DFT results

PW91 gives ordered Hg0.5Zn0.5S (P-6m2) a computed band gap of 0.0 eV.

GGA-PBE predicts that RbAlO2 (Pna21) (-1% biaxial strain in the (001) plane) has a longest distance from Rb to its first shell of neighbours of 3.148 Å and a strain normal to the (001) plane of 1.279 %.

vdW-DF-C09 predicts that wurtzite GaP (uniaxial strain ε = +1.2% along [11-20]) has a volume of 21 Å³ per atom. Measurements on unstrained GaP (F-43m) find a volume of 20.24 Å³/atom (diffraction).

GGA-PBE predicts that the Co-Pt-Cu compound CoPtCu (P3m1) has a net moment of 0.7 μB per atom.

PBE+D3(BJ) predicts that WMoS3Te (P3m1) (-3% biaxial strain in the (0001) plane) has a strain normal to the (0001) plane of 1.095 %.

PET-OMat-S (machine-learned potential) gives Pt2NiZn (C2/m) an energy of formation of -0.3 eV per atom.

PBE+D3(BJ) predicts that ordered In0.5Ga0.5Te (R3m) has a shear modulus (Hill average) of 15.83 GPa, a Young's modulus (Hill average) of 39.18 GPa, an elastic constant C11 of 59.32 GPa, an elastic constant C12 of 15.97 GPa, an elastic constant C13 of 12.65 GPa and an elastic constant C33 of 32.69 GPa.

GGA-PBE gives the Fe-Ir-Pd compound Fe2IrPd (P4/mmm) ((001) in-plane biaxial strain of -1.6%) a net moment of 0.0 μB per atom.

PBEsol0 gives ordered ZnSe0.8Te0.2 (I-4m2) a computed band gap of 2.6 eV.

GGA-PBEsol gives Cu (Fm-3m) a density of 9.222 g/cm³, a mean distance to the nearest neighbour of 2.529 Å, a lattice constant a of 3.577 Å and a mean distance from the Cu site to its 12 nearest neighbours of 2.529 Å. Experimentally, Cu (Fm-3m) has a density of 8.9 g/cm³ (fcc) and a = 3.61 Å (cubic).

GGA-PBE predicts that B3P2Sb (P3m1) has an energy of formation of 0.0 eV per atom.

GGA-PBEsol predicts that NbTa2Ge3Si3 (C2) (ε = +1.5% along [100], all other strain components zero) has a mean distance to the nearest neighbour of 2.604 Å, a shortest distance from Ge to its first shell of neighbours of 2.608 Å and a longest distance from Ge to its first shell of neighbours of 2.878 Å.

GGA-PBEsol gives ordered ZnGa1.75Al0.25 (Amm2) a density of states within about 0.4 eV of the Fermi level of 0.323 states/eV per atom.

GGA-PBEsol predicts that ordered InP0.6Sb0.4 (Cm) ((001) in-plane biaxial strain of +2.4%) has a volume of 29 Å³ per atom.

PBE+D3(BJ) predicts that ordered W0.75Mo0.25S0.75Se1.25 (P3m1) (uniaxial strain ε = -1% along [11-20]) has an energy relative to the unstrained cell of 1.294 meV/atom and a uniaxial stress, positive in tension of -2.138 GPa.

r²SCAN gives Ti3TaSi2Ge2 (Pmmm) (uniaxial strain ε = +1.5% along [010]) a volume of 16 Å³ per atom.